{"formula": "kyawthuite (BiO4Sb)", "case": "start: HSE06", "xc": "G0W0 from HSE06 with spin-orbit coupling", "theoretical bandgap energy [eV]": 4.83}
{"formula": "Ag4SnSe5", "sg": "I4/m", "xc": "r2SCANh", "theoretical bandgap energy [eV]": 0.00}
{"formula": "Ho3CrO6", "sg": "R-3", "xc": "HSE06", "remark": "4f levels left out", "theoretical bandgap energy [eV]": 4.87}
{"formula": "orthorhombic Ag2SeSiTe2", "sg": "Cmc2_1, no. 36", "xc": "HSE06", "theoretical bandgap energy [eV]": 1.07}
{"formula": "orthorhombic ordered CdSe0.5S0.5", "sg": "Pna2_1, no. 33", "xc": "r2SCAN+rVV10", "theoretical bandgap energy [eV]": 1.32}
{"formula": "cubic ordered Mg0.75Zn0.25Te", "sg": "P-43m, no. 215", "case": "start: r²SCAN", "xc": "GW (G0W0 from r2SCAN)", "theoretical bandgap energy [eV]": 3.49}
{"formula": "tetragonal Bi2La4O", "sg": "I4mm, no. 107", "case": "NSP calculation", "xc": "r2SCAN+rVV10", "theoretical bandgap energy [eV]": 0.00}
{"formula": "orthorhombic MgPd2Si", "sg": "Cmcm, no. 63", "xc": "r2SCAN", "theoretical bandgap energy [eV]": 0.00}
{"formula": "orthorhombic Ba3O9Sm2W", "sg": "Immm, no. 71", "xc": "DD-r2SCANH", "remark": "4f levels left out", "theoretical bandgap energy [eV]": 3.84}
{"formula": "Ag15CdIn15SnSe16S16", "sg": "C2", "case": "no spin", "xc": "HSEsol", "theoretical bandgap energy [eV]": 0.69}
{"formula": "AgAlSnSe4", "sg": "I-4", "xc": "HSE06", "theoretical bandgap energy [eV]": 2.09, "measured": "AgAlSnSe4 (tetragonal): band gap = 1.85 eV"}
{"formula": "MgCd3S4", "sg": "P-43m", "xc": "G0W0 with spin-orbit coupling", "theoretical bandgap energy [eV]": 3.10}
{"formula": "CoIn8Ga7Sb16", "sg": "I-42m", "xc": "r2SCAN+rVV10", "theoretical bandgap energy [eV]": 0.00}
{"formula": "tetragonal As4CdGeIn2", "sg": "I-42m, no. 121", "xc": "HSE06+D3", "theoretical bandgap energy [eV]": 0.65}
{"formula": "monoclinic CuHf4O32Sr23", "sg": "Cm, no. 8", "xc": "r2SCAN0", "theoretical bandgap energy [eV]": 4.17}
{"formula": "orthorhombic LiO3Ta", "sg": "Pnma, no. 62", "xc": "HSE06", "theoretical bandgap energy [eV]": 4.16, "measured": "LiO3Ta (R3c): band gap = 4.8 eV (powder, UV-vis diffuse reflectance)"}
{"formula": "orthorhombic InLaO3", "xc": "HSE06", "theoretical bandgap energy [eV]": 4.39}
{"formula": "orthorhombic Mg15S8Se8Sr", "sg": "Fmm2, no. 42", "xc": "r2SCANh", "theoretical bandgap energy [eV]": 3.82}
{"formula": "Ag2GeSeS2", "sg": "Cmc21", "xc": "r2SCAN+rVV10", "theoretical bandgap energy [eV]": 0.79}
{"formula": "La2H4Se", "sg": "P-3m1", "xc": "r2SCAN", "theoretical bandgap energy [eV]": 1.01}
{"formula": "monoclinic La3RuSn", "sg": "Pm, no. 6", "xc": "r2SCAN", "theoretical bandgap energy [eV]": 0.00}
{"formula": "rhombohedral Br12Ca7Te", "sg": "R-3, no. 148", "xc": "HSE06", "theoretical bandgap energy [eV]": 4.95}
{"formula": "monoclinic BrHORb2", "sg": "P2_1/m, no. 11", "xc": "r2SCAN+rVV10", "theoretical bandgap energy [eV]": 4.03}
{"formula": "ZnZrNb2O8", "sg": "P2/c", "xc": "r2SCAN", "theoretical bandgap energy [eV]": 3.74}
{"formula": "triclinic Co8Ge8RuTe7", "sg": "P1, no. 1", "xc": "HSE06", "theoretical bandgap energy [eV]": 0.47}
{"formula": "cubic ordered In0.75Al0.25P", "sg": "P-43m, no. 215", "xc": "HSEsol", "theoretical bandgap energy [eV]": 2.08, "measured": "In0.75Al0.25P (alloy, P63mc): band gap = 2.05 eV (nanostructure, 300 K, cathodoluminescence)"}
{"formula": "Hg2CdTe2Se", "sg": "Cmc21", "xc": "QSGW", "theoretical bandgap energy [eV]": 0.56}
{"formula": "hexagonal BCdLiO3", "xc": "HSE06", "theoretical bandgap energy [eV]": 3.89}
{"formula": "tetragonal O8SiZr3", "sg": "I-42m, no. 121", "xc": "HSE06", "theoretical bandgap energy [eV]": 5.67}
{"formula": "trigonal O2SeY2", "sg": "P-3m1, no. 164", "xc": "HSE06", "theoretical bandgap energy [eV]": 3.14}
{"formula": "monoclinic O6PbRb2Tl2", "sg": "C2/m, no. 12", "xc": "r2SCAN", "theoretical bandgap energy [eV]": 1.36}
{"formula": "monoclinic Ag16BCa7Se16", "sg": "Cm, no. 8", "xc": "HSEsol", "theoretical bandgap energy [eV]": 0.00}